Simulation summary

Compound  Space group  Case  measured  Functional  Result
zinc-blende aluminum nitride  -  -1% biaxial strain in the (001) plane  -  GGA-PBEsol  energy difference ΔE with respect to the unstrained lattice 1.867 meV atom⁻¹; mean biaxial stress (tension positive) -2.847 GPa
Co-Cu compound CoCu5  P4/mmm, No. 123  -  -  GGA-PBEsol  elastic tensor component C13 150.4 GPa; elastic tensor component C33 225.0 GPa; elastic tensor component C44 96.87 GPa; maximum local spin moment 1.641 Bohr magnetons; polycrystalline Poisson's ratio ν (Hill average) 0.339; v_L (polycrystal) 5.312 km/s
FeB-type manganese monoboride  Pnma, No. 62  +1% biaxial strain in the (100) plane  unstrained MnB (Pnma): volume = 8.59 Å³/atom (300 K, diffraction)  PET-OMat-S (machine-learned potential)  V/N 8.5 Å3/atom
Nb-Re-Al compound Nb6ReAl  Pm-3, No. 200  -  -  r²SCAN  heat of formation -0.25 eV atom⁻¹